Benchmark for Sm9Ga4 (I4/m)

Volume. Calculations give 27.81 Å³/atom with DFT (r2SCAN). Measurements give 27.86 Å³/atom (diffraction).